At the r2SCAN level, LiLaF4 (Amm2) shows a mean atomic volume of 14.6 Å³/atom.
At the r2SCAN level, brannerite-type MgV2O6 (C2/m) shows a mean atomic volume of 11.2 Å³/atom. Measurements on MgV2O6 (C2/m) find a volume of 11.28 Å³/atom (diffraction).
At the r2SCAN level, RbBF4 (F-43m) shows a mean atomic volume of 16.6 Å³/atom. In the lab, RbBF4 (Pnma) shows a volume of 15.61 Å³/atom (diffraction).
At the r2SCAN level, TlBi3O4I2 (Amm2) shows a mean atomic volume of 23.3 Å³/atom.
At the r2SCAN+rVV10 level, Rb2S3 (Cmc2_1) shows a mean atomic volume of 29.5 Å³/atom. Experiment gives it a volume of 30.28 Å³/atom (diffraction).
At the r2SCAN+rVV10 level, In2ONCl (R-3m) shows a mean atomic volume of 16.7 Å³/atom.
According to r2SCAN, AcHO (R-3m) has a mean atomic volume of 17.7 Å³/atom.
According to r2SCAN, Ra(ClO2)2 (C2/m) has a mean atomic volume of 18.5 Å³/atom.
At the r2SCAN level, Zr2NbCu (P4/mmm) shows a mean atomic volume of 18.8 Å³/atom.
At the rev-vdW-DF2 level, Li3H2 (R-3m) shows a mean atomic volume of 10.2 Å³/atom.
According to r2SCAN, SbPSO7 (P1) has a mean atomic volume of 14.4 Å³/atom.
According to r2SCAN, quartz-type BAsO4 has a mean atomic volume of 10.3 Å³/atom. When it is measured, the volume is 10.25 Å³/atom (diffraction).
At the r2SCAN level, C (Fd-3m) shows a mean atomic volume of 5.6 Å³/atom. As measured, it has a volume of 5.67 Å³/atom (diffraction).
According to r2SCAN+rVV10, NaRhTe2 (R-3m) has a mean atomic volume of 24.9 Å³/atom.
According to r2SCAN, AlSnF5 (C2/c) has a mean atomic volume of 13.4 Å³/atom.
At the HSE06 level, Zn3BeTe4 (I-42m) shows a mean atomic volume of 27.2 Å³/atom.